## Y2Cu2SeS3 (P-1, No. 2)
r²SCAN+D4 results
formation enthalpy: -1.58 eV atom⁻¹

## manganese telluride MnTe2 (Fd-3m, No. 227)
DFT (PBE) results
average volume per atom: 27.1 Å³/atom
experiment: MnTe2 (Pa-3): volume 27.89 Å³/atom (diffraction)

## SrCu2Cd(CN)4 (Pm, No. 6)
DFT (r2SCAN) results
average volume per atom: 17.7 Å³/atom

## VO2(OH) (P212121, No. 19)
r²SCAN+rVV10 results
interchain E_b: 425 meV/Å
chain binding energy excluding the van der Waals correction: 301 meV/Å

## cesium gold arsenide Cs3Au3As2 (R-3m, No. 166)
DFT (PBE) results
density: 6.66 g/cc
cohesive energy E_c: 2.67 eV atom⁻¹

## Th2AsP2 (P4/nmm)
the learned potential PET-MAD, at its own relaxed structure and not DFT's results
volume of the structure optimised with an ML potential alone: 24.12 Å³/atom
formation energy of the structure optimised solely with a machine-learnt potential: -1.424 eV atom⁻¹
energy above hull after MLIP-only relaxation: 36 meV per atom

## lanthanum palladium oxide La4PdO7 (C2/m, No. 12)
DFT (PBE) results
formation enthalpy: -2.92 eV atom⁻¹

## NaCaScF6 (P-6)
DFT (r2SCAN) results
G: 46.9 GPa
Young's modulus: 121 GPa

## Cs2GeI2Br4 (I4/mmm)
r²SCAN+rVV10 results
average volume per atom: 36.1 Å³/atom

## iron indium gallium sulfide Fe2In3Ga3S12 (P63, No. 173)
DFT (r2SCAN) results
density: 3.92 g/cc
decomposition energy ΔE_d (compound minus competing phases): 74 meV per atom
cohesive energy E_c: 3.68 eV atom⁻¹
Fermi-level density of states: 0.02 per eV per atom

## zinc iron scandium oxide Zn2FeScO5 (P63/mmc, No. 194)
r²SCAN+U results
calculated direct band gap: 2.12 eV

## Ni5MnO6 (P-3m1)
r²SCAN+U fit to orders, Monte Carlo results
Néel point from a spin-model fit to magnetic orders: 313 K

## iron germanide Fe3Ge (I4/mmm, No. 139)
DFT (r2SCAN) results
formation enthalpy: -0.03 eV atom⁻¹

## NaY(CO3)2 (P222, No. 16)
DFT (r2SCAN) results
average volume per atom: 16.4 Å³/atom

## Ta-Ni-Ir-Pt compound Ta2Ni3Ir2Pt (Amm2, No. 38)
DFT (r2SCAN) results
density: 16.90 g/cc
decomposition energy ΔE_d (compound minus competing phases): 27 meV per atom
cohesive energy E_c: 6.76 eV atom⁻¹
Fermi-level density of states: 0.24 per eV per atom

## calcium lutetium oxide Ca2Lu2O5 (R-3m, No. 166)
DFT (r2SCAN) results
density: 7.08 g/cc
decomposition energy ΔE_d (compound minus competing phases): 55 meV per atom
cohesive energy E_c: 6.52 eV atom⁻¹

## CsVOF3 (P4mm, No. 99)
r²SCAN+rVV10 results
average volume per atom: 16.4 Å³/atom
experiment: CsVOF3 (Pbam): volume 17.16 Å³/atom (150 K, diffraction)

## rubidium chromium fluoride RbCrF4 (C2/c, No. 15)
hybrid DFT (HSE06) results
redshift of the HSE06 gap E_g upon FM alignment of the moments: 0.62 eV
HSE06 band gap in the ferromagnetic state: 4.40 eV

## lithium nickel copper germanide Li3NiCu5Ge3 (P-6m2, No. 187)
DFT (r2SCAN) results
formation enthalpy: -0.16 eV atom⁻¹

## Ba2MnTcO6 (R3m)
r²SCAN+U results
largest atom-resolved magnetic moment: 2.53 Bohr magnetons
saturation magnetization: 0.00 T

## CrO(OH)2 (P1, No. 1)
DFT (r2SCAN) results
average volume per atom: 7.8 Å³/atom

## strontium iridium phosphide SrIr2P2 (P3221, No. 154)
hybrid DFT (HSE06) results
calculated direct band gap: 0.62 eV

## strontium silver phosphide SrAgP (P-6m2, No. 187)
DFT (r2SCAN) results
magnetic moment: 0.00 μB per atom

## Cs2Eu2OTe2 (I4/mmm, No. 139)
r²SCAN+rVV10 results
calculated band-gap energy: 0.00 eV